- PtTe [R-3m, no. 166]: r²SCAN volume 25 A^3/atom [measured: volume = 22.65 Å³/atom (diffraction)]
- CeTa3S6 [R32, no. 155]: r²SCAN volume 21 A^3/atom
- Mg4RhPd6As6 [Im-3m, no. 229]: r²SCAN volume 16 A^3/atom
- PaBi [Fm-3m, no. 225], no spin: r²SCAN volume 31 A^3/atom
- Na2CuTiO4 [C2/c, no. 15]: r2SCAN+U volume 11 A^3/atom
- NaSi2 [P4132, no. 213]: r²SCAN volume 22 A^3/atom
- NaBiTeSe [R3m, no. 160]: HSE06+D3 volume 28 A^3/atom
- CaZn2Si4As6 [P3, no. 143]: r²SCAN volume 24 A^3/atom
- MnPt3O6 [Cmmm, no. 65]: r2SCAN+U volume 11 A^3/atom
- ScNi2B2C [P4/mmm, no. 123]: r²SCAN volume 10 A^3/atom
- Mg4HfN4 [P2/m, no. 10]: r²SCAN volume 13 A^3/atom
- Ba6Gd2Te3O18 [Immm, no. 71]: r²SCAN volume 16 A^3/atom